DFT results

| formula | space group | case | lab value | functional | remark | result |
|---|---|---|---|---|---|---|
| diamond-cubic germanium | - | - | shear modulus = 54.5 GPa (isotropic aggregate from single-crystal elastic constants), Young's modulus = 133 GPa (single crystal, 298 K, whisker, along its axis), C11 = 126 GPa (diamond, 300 K), C12 = 49.23 GPa, C44 = 67 GPa (cubic, single crystal, 298 K, adiabatic), Poisson's ratio = 0.278 (cubic) | Tersoff (force field) | - | Hill shear modulus 58.05 GPa; VRH Young's modulus 138.7 GPa; C11 138.5 GPa; C12 44.43 GPa; C44 66.83 GPa; polycrystalline Poisson's ratio ν (Hill average) 0.195 |
| cubic HfO2 | Fm-3m | - | HfO2 (P21/c): shear modulus = 109.2 GPa (powder, sonic resonance at room temperature); HfO2 (monoclinic, P21/c): Young's modulus = 240 GPa (298 K); HfO2 (phase not stated): Poisson's ratio = 0.25 (bulk value) | SevenNet-l3i5+D3(BJ) (machine-learned potential) | - | Hill shear modulus 112.0 GPa; VRH Young's modulus 293.8 GPa; total energy with respect to the Pca21 structure 50.20 meV atom⁻¹; polycrystalline Poisson's ratio ν (Hill average) 0.311; v_L (polycrystal) 6.137 km/s; v_t (polycrystal) 3.213 km/s |
| hexagonal sodium sulfide | P63/mmc, No. 194 | - | - | r2SCAN | - | Hill shear modulus 11.11 GPa; VRH Young's modulus 29.83 GPa; C11 58.07 GPa; C12 49.43 GPa; C13 15.38 GPa |
| monoclinic MoNb2V2W | C2/m, No. 12 | - | - | SevenNet-0 (machine-learned potential) | - | Hill shear modulus 32.23 GPa; VRH Young's modulus 91.66 GPa |
| monoclinic As2Ga6P3Sb | Cm, No. 8 | - | - | MACE-MPA-0+D3(BJ) (machine-learned potential) | - | Hill shear modulus 36.23 GPa; VRH Young's modulus 93.38 GPa |
| monoclinic NiPdPt2Si4 | Pm, No. 6 | - | - | PET-OMat-S (machine-learned potential) | - | Hill shear modulus 62.92 GPa; VRH Young's modulus 167.1 GPa |
| monoclinic AlIMgSe2 | P2/m, No. 10 | - | - | PBEsol | - | Hill shear modulus 17.25 GPa; VRH Young's modulus 44.25 GPa; polycrystalline Poisson's ratio ν (Hill average) 0.282; v_L (polycrystal) 3.710 km/s; v_t (polycrystal) 2.043 km/s |
| MoRhAl | Pmmm | - | - | SevenNet-0 (machine-learned potential) | - | Hill shear modulus 26.73 GPa; VRH Young's modulus 75.95 GPa; polycrystalline Poisson's ratio ν (Hill average) 0.420; v_L (polycrystal) 5.232 km/s; v_t (polycrystal) 1.938 km/s; Θ_D (elastic) 252.0 K |
| trigonal Al2AsP | P3m1, No. 156 | - | - | GFN1-xTB (tight binding) | - | Hill shear modulus 32.96 GPa; VRH Young's modulus 85.21 GPa; C11 116.7 GPa; C12 51.73 GPa; C13 35.47 GPa; C33 137.2 GPa |
| rhombohedral zinc chloride | R-3m, No. 166 | - | - | rev-vdW-DF2 | - | Hill shear modulus 12.98 GPa; VRH Young's modulus 33.56 GPa; C11 76.62 GPa; C12 30.25 GPa; C13 9.74 GPa |
| orthorhombic FeMnPt2 | Pmmm, No. 47 | - | - | PET-OMat-S (machine-learned potential) | - | Hill shear modulus 134.6 GPa; VRH Young's modulus 345.4 GPa |
| orthorhombic As3In4Sb | Cmmm, No. 65 | - | - | SevenNet-l3i5 (machine-learned potential) | - | Hill shear modulus 17.49 GPa; VRH Young's modulus 47.42 GPa |
| zinc-blende aluminum antimonide | - | - | shear modulus = 31.9 GPa, Young's modulus = 79.4 GPa (zincblende, isotropic polycrystal average), C11 = 89.4 GPa (ZnS type, single crystal, adiabatic), C12 = 44.2 GPa (single crystal, 298 K, adiabatic), C44 = 41.55 GPa (sphalerite, 300 K, ultrasonic wave propagation) | PBE+D3(BJ) | - | Hill shear modulus 29.50 GPa; VRH Young's modulus 75.04 GPa; C11 81.75 GPa; C12 41.43 GPa; C44 38.07 GPa |
| tetragonal Ba2O6TiZr | P4/mmm, No. 123 | - | - | SevenNet-l3i5 (machine-learned potential) | - | Hill shear modulus 93.08 GPa; VRH Young's modulus 232.5 GPa; C11 282.1 GPa; C12 90.41 GPa; C13 89.15 GPa; C33 286.2 GPa |
| orthorhombic C3N3NbTa5 | Imm2, No. 44 | - | - | PET-OMat-S (machine-learned potential) | - | Hill shear modulus 160.4 GPa; VRH Young's modulus 405.4 GPa; polycrystalline Poisson's ratio ν (Hill average) 0.264; v_L (polycrystal) 6.318 km/s; v_t (polycrystal) 3.577 km/s; Θ_D (elastic) 519.1 K |
| Mg3Cd2Zn3Te8 | Cmm2 | - | - | PET-OMat-S (machine-learned potential) | - | Hill shear modulus 15.32 GPa; VRH Young's modulus 40.37 GPa; polycrystalline Poisson's ratio ν (Hill average) 0.317; v_L (polycrystal) 3.467 km/s; v_t (polycrystal) 1.794 km/s; Θ_D (elastic) 186.4 K |
| Sc3AlN4 | Pmmm | - | - | r2SCAN | - | Hill shear modulus 167.1 GPa; VRH Young's modulus 400.8 GPa; polycrystalline Poisson's ratio ν (Hill average) 0.199; v_L (polycrystal) 10.25 km/s; v_t (polycrystal) 6.280 km/s |
| monoclinic Ir2NiPdSi4 | Pm, No. 6 | - | - | SevenNet-0 (machine-learned potential) | doubtful: it relaxed to a cell whose proportions differ from the given one's by over 8% | Hill shear modulus 47.89 GPa; VRH Young's modulus 131.6 GPa |
| monoclinic HfNiPZr | Pm, No. 6 | - | - | MACE-MPA-0 (machine-learned potential) | - | Hill shear modulus 77.12 GPa; VRH Young's modulus 197.7 GPa |
| monoclinic O6Si2Sn | C2, No. 5 | - | - | PBEsol | - | Hill shear modulus 22.23 GPa; VRH Young's modulus 53.12 GPa; polycrystalline Poisson's ratio ν (Hill average) 0.195; v_L (polycrystal) 4.070 km/s; v_t (polycrystal) 2.506 km/s |
| cubic K3O3Sb | I-43m, No. 217 | - | - | SevenNet-l3i5 (machine-learned potential) | - | Hill shear modulus 12.44 GPa; VRH Young's modulus 31.55 GPa; C11 40.17 GPa; C12 13.96 GPa; C44 12.01 GPa; polycrystalline Poisson's ratio ν (Hill average) 0.268 |
| rhombohedral C5Hf8 | R-3m, No. 166 | - | - | SevenNet-0 (machine-learned potential) | - | Hill shear modulus 78.96 GPa; VRH Young's modulus 207.0 GPa; C11 301.1 GPa; C12 123.8 GPa; C13 128.2 GPa; C33 278.3 GPa |
| cubic AsIn4Sb3 | P-43m, No. 215 | - | - | PET-MAD-S 1.6 (machine-learned potential) | - | Hill shear modulus 20.48 GPa; VRH Young's modulus 53.48 GPa; C11 63.06 GPa; C12 37.13 GPa; C44 27.83 GPa; polycrystalline Poisson's ratio ν (Hill average) 0.305 |
| trigonal Al4Cu2Ni3Pt | P3m1, No. 156 | - | - | PET-OMat-S (machine-learned potential) | - | Hill shear modulus 44.96 GPa; VRH Young's modulus 121.7 GPa; C11 200.6 GPa; C12 123.4 GPa; C13 83.92 GPa; C33 263.3 GPa |
| wurtzite ZnO | P63mc | - | shear modulus = 46.8 GPa (zincite, single crystal, 298 K), Young's modulus = 124 GPa (wurtzite), C11 = 209 GPa (zincite, single crystal, 298 K), C12 = 117.7 GPa (300 K), C13 = 104.6 GPa (bulk) | PBE | - | Hill shear modulus 40.22 GPa; VRH Young's modulus 109.2 GPa; C11 184.5 GPa; C12 106.0 GPa; C13 91.67 GPa |
| monoclinic O9Pb3SnTi2 | Cm, No. 8 | - | - | MACE-MPA-0 (machine-learned potential) | - | Hill shear modulus 38.48 GPa; VRH Young's modulus 98.69 GPa |
| 3C-SiC | F-43m | - | shear modulus = 191 GPa (β), Young's modulus = 430 GPa (β, cubic), Poisson's ratio = 0.19 (β), microindentation hardness = 25.5 GPa (β) | LDA | - | Hill shear modulus 192.2 GPa; VRH Young's modulus 449.9 GPa; energy difference ΔE with respect to the wurtzite phase -2.24 meV atom⁻¹; polycrystalline Poisson's ratio ν (Hill average) 0.171; theoretical Vickers hardness (H_v, empirical model) 29.02 GPa |
| trigonal Cd2S3Zn | P3m1, No. 156 | on the lattice of Cd2ZnSe3 | - | Stillinger-Weber (force field) | - | Hill shear modulus 35.77 GPa; VRH Young's modulus 86.24 GPa; C11 103.1 GPa; C12 26.21 GPa; C13 20.36 GPa; C33 99.63 GPa |
| trigonal CoFeNi | P3m1, No. 156 | - | CoFeNi (alloy, Fm-3m): Young's modulus = 174 GPa (isotropic average from single-crystal sound velocities); CoFeNi (Fm-3m): shear modulus = 60 GPa (polycrystal) | PET-OMat-S (machine-learned potential) | - | Hill shear modulus 56.38 GPa; VRH Young's modulus 152.1 GPa; C11 289.3 GPa; C12 138.8 GPa; C13 84.39 GPa; C33 316.0 GPa |
| TiV2RuO6 | R3 | - | - | MACE-MPA-0 (machine-learned potential) | - | Hill shear modulus 60.77 GPa; VRH Young's modulus 166.7 GPa; C11 291.8 GPa; C12 180.7 GPa; C13 180.9 GPa; C33 276.5 GPa |
| monoclinic AlAs2Bi2In3 | Cm, No. 8 | - | - | PET-OMat-S (machine-learned potential) | - | Hill shear modulus 21.03 GPa; VRH Young's modulus 53.65 GPa; polycrystalline Poisson's ratio ν (Hill average) 0.276; v_L (polycrystal) 3.384 km/s; v_t (polycrystal) 1.882 km/s; Θ_D (elastic) 194.9 K |
| trigonal AlAuTe2 | P3m1, No. 156 | - | - | SevenNet-0 (machine-learned potential) | - | Hill shear modulus 8.88 GPa; VRH Young's modulus 24.97 GPa; C11 53.36 GPa; C12 38.05 GPa; C13 37.05 GPa; C33 71.80 GPa |